[DFT (r2SCAN)] Li2PdAs2 (space group P21/c): formation enthalpy = -0.7 eV/atom
[r2SCAN+rVV10] AgCdUCl6 (space group P-1): formation enthalpy = -1.6 eV/atom
[DFT (r2SCAN)] RbKBa2F6 (space group P21/m): formation enthalpy = -3.6 eV/atom
[hybrid DFT (HSE06)] lutetium tantalate (space group Cmc21): formation enthalpy = -3.3 eV/atom
[DFT (r2SCAN)] Ni4AlSi (space group P21/m): formation enthalpy = -0.5 eV/atom
[DFT (r2SCAN)] Ce2O2S (space group P-3m1): formation enthalpy = -3.4 eV/atom [experimental value: formation enthalpy = -3.73 eV/atom (298 K)]
[r2SCAN+rVV10] BaFe2Cu4As2 (space group P4/mmm): formation enthalpy = -0.2 eV/atom
[DFT (r2SCAN)] AuInBi (space group F-43m): formation enthalpy = -0.1 eV/atom
[DFT (r2SCAN)] BaPb3 (space group P63/mmc): formation enthalpy = -0.5 eV/atom [experimental value: BaPb3 (R-3m): formation enthalpy = -176 kJ/mol, or -0.456 eV/atom]
[DFT (r2SCAN)] NaFeS2 (space group Cm): formation enthalpy = -0.9 eV/atom
[r2SCAN+rVV10] Eu8Cl15F (space group Pm): formation enthalpy = -2.9 eV/atom
[DFT (r2SCAN)] FeOsCl8 (space group C2/c): formation enthalpy = -0.8 eV/atom
[r2SCAN+rVV10] Sr2ZrCl8 (space group P21/c): formation enthalpy = -2.5 eV/atom
[r2SCAN+U] LiCr2O4 (space group C2/c): formation enthalpy = -2.3 eV/atom
[DFT (r2SCAN)] HfPtAl (space group P63mc): formation enthalpy = -1.0 eV/atom
[DFT (r2SCAN)] EuTcH8 (space group C2/m): formation enthalpy = -0.3 eV/atom
[r2SCAN+U] vanadium pentoxide (space group C2/m): formation enthalpy = -2.3 eV/atom [experimental value: V2O5 (Pmmn): formation enthalpy = -2.295 eV/atom (298 K, Kubaschewski thermochemical tables)]
[DFT-PBE] CoHf2O5 (space group Cmcm): formation enthalpy = -2.7 eV/atom
[r2SCAN+rVV10] cristobalite-type boron arsenate (space group I-4): formation enthalpy = -1.9 eV/atom
[hybrid DFT (HSE06)] BaAgSeF (space group Cmme): formation enthalpy = -2.2 eV/atom
[DFT-PBEsol] CaRh6SbAs3 (space group P-6m2): formation enthalpy = -0.6 eV/atom
[DFT (r2SCAN)] Cs2AgBiBr6 (space group Fm-3m): formation enthalpy = -1.3 eV/atom
[DFT (r2SCAN)] magnesium silicon arsenide (space group Pmc21): formation enthalpy = -0.4 eV/atom
[r2SCANh] LiLuO2 (space group P3m1): formation enthalpy = -3.1 eV/atom
[DFT (r2SCAN)] Y12Ni5Si2 (space group Imm2): formation enthalpy = -0.4 eV/atom
[r2SCAN+U] PbCr2O4 (space group Fd-3m): formation enthalpy = -2.0 eV/atom
[DFT (r2SCAN)] K2Ti2Sb2O (space group I4/mmm): formation enthalpy = -1.2 eV/atom
[DFT (r2SCAN)] orthorhombic barium hydride: formation enthalpy = -0.6 eV/atom [experimental value: formation enthalpy = -172 kJ/mol, or -0.594 eV/atom (α, PbCl2 type, 298 K)]
[DFT (r2SCAN)] Lu2B3C3 (space group Pmc21), no spin: formation enthalpy = -0.5 eV/atom
[r2SCAN+U] Ca2Ni5O12 (space group P-1): formation enthalpy = -1.3 eV/atom
[hybrid DFT (HSE06)] CsTcBr3 (space group Pm-3m): formation enthalpy = -1.0 eV/atom
[r2SCAN+rVV10] Li4RuH6 (space group Im-3m): formation enthalpy = -0.5 eV/atom